In experiments on CH4N2S (Pnma) at ambient pressure, the volume is 11.27 Å³/atom (diffraction). thiourea (CH4N2S) (space group Pnma, #62) (P = 4.5 GPa) was studied in PET-OMAD-S+D3(BJ) (machine-learned potential), where its volume per atom equals 8 Å^3/atom. Within HSE, CdIn4P4S (space group R3m, #160) is found to have a calculated band gap Eg of 1.3 eV.